DFT results

pyrite-type CdS₂; HSE06; theoretical minimum direct band gap 2.50 eV
BaNb2O6 [C2221]; HSE06; theoretical minimum direct band gap 4.64 eV; theoretical energy gap including spin-orbit interaction 4.58 eV; density 5.60 g/cc; energy relative to competing phases 9 meV per atom [experiment: band gap 3.84 eV (powder, diffuse reflectance); BaNb2O6 (orthorhombic): density 5.44 g/cm³ (298 K)]
Ga₂AlAsTe₃ [Cm]; HSE06; theoretical minimum direct band gap 1.43 eV
Cu₂CdGeTeS₃ [Cm]; HSE06; theoretical minimum direct band gap 1.24 eV; theoretical energy gap including spin-orbit interaction 1.19 eV